Computed values

We ran phonons at Γ and the response to a field (r2SCAN+rVV10) on Mg5SeS4 (space group I4/m, no. 87) (temperature: 600, bands: hse06, carriers: electrons, doping: 19) and found that its DC dielectric constant specified in the AMSET settings is 14.9 and its effective polar optical phonon energy ħω_po is 47 meV.
When the (201) surface plane of Bi3Te2Se2 (space group C2/m, no. 12) is calculated with r2SCAN+rVV10, the WF is 4.36 eV.
When InO (space group I4/mmm, no. 139) is calculated with r2SCANh, the calculated electronic band gap is 1.71 eV.
When PbSnO3 (space group R-3) is calculated with r2SCAN+rVV10, the κ_L along a at 300 K (BTE, r2SCAN) is 11.84 W m⁻¹ K⁻¹, the lattice thermal conductivity along the b axis at 300 K (BTE, r2SCAN) is 11.84 W m⁻¹ K⁻¹, the κ_ph ∥ c (300 K, BTE, r2SCAN) is 1.99 W m⁻¹ K⁻¹, the Λ at κ_cum/κ_L = 0.5 (r2SCAN phonon BTE, 300 K) is 70.4 nm, the lattice contribution to the thermal conductivity at 300 K (directional average, single isotope per element, r2SCAN + BTE) is 8.61 W m⁻¹ K⁻¹ and the r2SCAN BTE 4ph share of heat-carrying phonon scattering at T = 300 K is 3.7 %.
When the (11-2) surface plane of Tb3Ga8 (space group C2/m, no. 12) is calculated with r2SCAN, the E_surf is 0.97 J m⁻².
When Ti2NbSn (space group Fm-3m) is calculated with r2SCAN, for the best-conducting or the mean polarisation (remark: above a zero of ε1 at 0.50 eV that is too damped to count), the lowest plasmon resonance energy (max-conductivity or avg. polarization) is 18.38 eV.
When Ag2BeSnTe4 (space group I-4, no. 82) is calculated with r2SCAN, the K_0 is 46 GPa.
We ran r2SCAN+rVV10 on Ho2Be2GeO7 melilite and found that its density is 6.92 g/cc and its E_hull (compound itself excluded from the hull) is -10 meV/atom.
We ran HSE06 on rhombohedral LaAlO3 and found that its κ_L along the highest-κ_L direction (BTE, HSE06, 300 K) is 10.72 W m⁻¹ K⁻¹.
We ran HSE06 on Mg2CdZnO4 (space group I-42m) and found that its average volume per atom is 12.8 Å³/atom.
When BaSrPb2O6 (space group Pmc21, no. 26) is calculated with r2SCAN with the gap of HSE06, with independent particles, the extinction coefficient k of the film at 633 nm is 0.59 and the n (film, λ = 633 nm) is 2.74.
When the (111) surface plane of NdPd3Se4 (space group Pm-3n, no. 223) is calculated with r2SCAN, the E_surf is 0.72 J m⁻².
We ran r2SCANh on BaLu2O4 (space group Pnma, no. 62) and found that its high-frequency relative permittivity is 3.92, its frequency of the lowest Γ-point optical mode is 52 cm-1 and its highest zone-centre vibrational frequency including the LO shift is 589 cm-1.
We ran DD-RSH-CAM with spin-orbit coupling on spinel CdIn2O4 (space group Fd-3m, no. 227) and found that its calculated DD-RSH-CAM minimum direct gap minus fundamental gap is 0.09 eV.
We ran G0W0 with spin-orbit coupling on Y6TeO12 (space group R-3, no. 148) and found that its calculated electronic band gap is 5.50 eV.
We ran r2SCAN on Sr4Zn3Ge (space group Pmm2, no. 25) and found that its shear modulus is 16 GPa and its modulus of elasticity is 41 GPa.
When Sc2GeTe4 (space group C2/m) (temperature: 300, mass of: Ge, mass: 207.2) is calculated with Boltzmann equation in r2SCAN+rVV10, with Ge's mass set to 207.2, the share of κ_lat due to interband phonon tunnelling at 300 K (r2SCAN, Boltzmann equation, mass substitution on one element) is 14.82 %, the relative weight of four-phonon processes in the scattering of heat-conducting phonons at 300 K after changing the mass of one atomic species (r2SCAN Boltzmann transport) is 14.1 %, the phonon MFP at 50% κ_L accumulation at 300 K from the r2SCAN BTE with the atomic mass of one element modified is 14.1 nm, the BTE-calculated LTC along the a axis at 300 K using r2SCAN with one element assigned a different mass is 0.78 W m⁻¹ K⁻¹, the κ_l,b (300 K, BTE, r2SCAN, mass substitution on one element) is 1.01 W m⁻¹ K⁻¹ and the κ_ph ∥ c (300 K, phonon BTE, DFT-r2SCAN, modified mass for one element) is 0.83 W m⁻¹ K⁻¹.
When MgAl2S4 (space group R-3m, no. 166) is calculated with G0W0 with the Bethe-Salpeter equation (from r2SCAN) (remark: estimated for the indirect exciton, with the direct one at 3.83 eV), the calculated G0W0+BSE optical gap is 3.68 eV. When MgAl2S4 (Pnma) is measured, the band gap is 4.33 eV (single crystal, 13 K, optical absorption).
When the (102) surface plane of MgGa2SnN4 (space group I-42m, no. 121) is calculated with r2SCAN, the E_surf is 1.88 J m⁻².
We ran r2SCAN on Cs3BP2 (space group C2/c) and found that its density is 3.50 g/cc, its E_hull (compound itself excluded from the hull) is -146 meV/atom and its atomization energy per atom is 3.08 eV per atom. Measurements on Cs3BP2 (phase not stated) find a density of 3.548 g/cm³ (single crystal, calculated from X-ray cell).
We ran r2SCAN on Ti3Re (space group Fm-3m, no. 225) and found that its root mean square Fermi velocity is 4.61 10⁵ m/s, its intraband plasma frequency for a-axis polarisation is 6.10 eV, its ħω_p,b is 6.10 eV and its plasma frequency along the c axis is 6.10 eV.
We ran r2SCAN on Y4Ge3 (space group I-43d, no. 220) and found that its T_vis (daylight, 10 nm thick film) is 30.4 %, its localized surface plasmon resonance quality factor −ε_1/ε_2 at 555 nm is 0.00, its power reflection coefficient at 555 nm is 47 % and its reflectance contrast between polarisations at 555 nm is 0 points.
We ran r2SCAN on the (332) surface plane of CoSn2 (space group I4/mcm, no. 140) and found that its WF is 4.42 eV.
We ran AMSET without the carriers' screening of phonons (r2SCAN's bands fitted to HSE06's, with spin-orbit coupling) on Th2N2S (space group P-3m1, no. 164) and found that its polar optical phonon (POP) fraction of intrinsic electron scattering at 600 K is 99 %, its thermoelectric power factor (PF) anisotropy ratio, best/worst axis, with electron doping optimised for the best axis (AMSET, T = 600 K) is 1.4, its AMSET-calculated best-axis power factor (PF) at 600 K, maximized over electron concentration is 6.8 μW/(cm K²), its electrical conductivity σ calculated with AMSET for 10¹⁹ cm⁻³ electron doping at 600 K is 20 S/cm and its μ_e (n = 10¹⁹ cm⁻³, 600 K, AMSET) is 13 cm²/Vs.